DFT results

According to r2SCAN, PtNiGe2 [Pmc2_1] (uniaxial [010] strain of +1.2%) has a near-Fermi-level density of states (DOS, window half-width ≈ 0.2 eV) of 0.269 states/eV per atom.
At the PET-OMat-S+D3(BJ) (machine-learned potential) level, LiCaSb [P4/nmm] shows an elastic stiffness coefficient c44 of 32.05 GPa, a Poisson's ratio (Hill) of 0.200, an aggregate compressional wave velocity VP of 4.547 km s⁻¹, a transverse sound velocity vt of the polycrystalline aggregate of 2.784 km s⁻¹ and a Debye temperature derived from elastic moduli of 318.6 K.
At the PET-OMAD-S (machine-learned potential) level, TaWMoAs3 [P3m1] shows a B0 of 190 GPa.
According to r2SCAN, Cs4CdPb3Br12 [Im-3m] (under biaxial strain of -1.2% in the (001) plane) has an atomic volume of 39.1 A^3/atom.
At the PBE+D3(BJ) level, Mo2SSe3 [P3m1] (uniaxial [0001] strain of +2.4%) shows a directional harmonic mean hole mass ⟨1/mh*⟩⁻¹ of 1.400 m₀, an E(ε) − E(0) of 1.620 meV per atom and a σ_uniaxial (tensile > 0) of 1.285 GPa.
At the PBEsol level, InGa5As6 [Pmm2] (applied [001]–[100] shear of +6.75%) shows an E(ε) − E(0) of 16.56 meV per atom and a stress in shear of 3.325 GPa.
At the r2SCAN level, HfTaC2 [P2/m] (P2/m order) shows a ρ of 13.59 g/cm3, a mean distance to the closest neighbouring atom of 2.256 angstrom, a lattice parameter a of 5.566 angstrom, a b-axis lattice constant of 3.213 angstrom, a c-axis lattice parameter of 7.860 angstrom and a lattice parameter β (conventional cell) of 90.16 deg. In the lab, Ta0.5Hf0.5C (alloy, rock salt, Fm-3m) shows a density of 13.6 g/cm³ (X-ray diffraction).
According to WC, AlB6N7 [Fmm2] (at 1 gigapascals) has a theoretical smallest valence-to-conduction band gap at the same k-point of 3.534 eV.
At the PBE level, Ga2NP [P-4m2] shows a B0 of 109 GPa.
According to GFN1-xTB (tight binding), AlB3N4 [P-43m] (uniaxially strained by +4.5% along [111], zero transverse strain) has an E(ε) − E(0) of 23.37 meV per atom and a σ_uniaxial (tensile > 0) of 21.70 GPa.
At the LDA level, ZrSnTe4 [P-3m1] (remark: doubtful: it includes the strain energy of another functional's geometry) shows a formation energy of -0.46 eV atom⁻¹.
According to GW (G0W0@PBEsol), cubic HfO2 [Fm-3m] (at 9 GPa) has a theoretical energy gap of 5.44 eV. Measurements on HfO2 (phase not stated) at ambient pressure find a band gap of 5.6 eV.
At the PBE+D3(BJ) level, BiI3 [P-31m] shows a static k value of 13.6. When BiI3 (rhombohedral, R-3) is measured, the static permittivity is 54 (in the basal plane).
At the PET-MAD-S 1.6 (machine-learned potential) level, TaNbN2 [P-6m2] (+3% biaxial strain parallel to (11-20), zero out-of-plane strain) (remark: without LO-TO splitting) shows a maximum zone-center phonon frequency (no LO-TO splitting) of 608 cm-1.
According to PBE, RuCo2Ni2Si10 [R-3m] (under biaxial strain of -1% in the (0001) plane) has a near-Fermi-level density of states (DOS, window half-width ≈ 0.4 eV) of 0.248 states/eV per atom.
At the PBE+D3(BJ) level, LiOH (anhydrous lithium hydroxide) [P2_1/m] shows an atomic volume of 7.1 A^3/atom. Experimentally, LiOH (P4/nmm) has a volume of 9.08 Å³/atom (diffraction).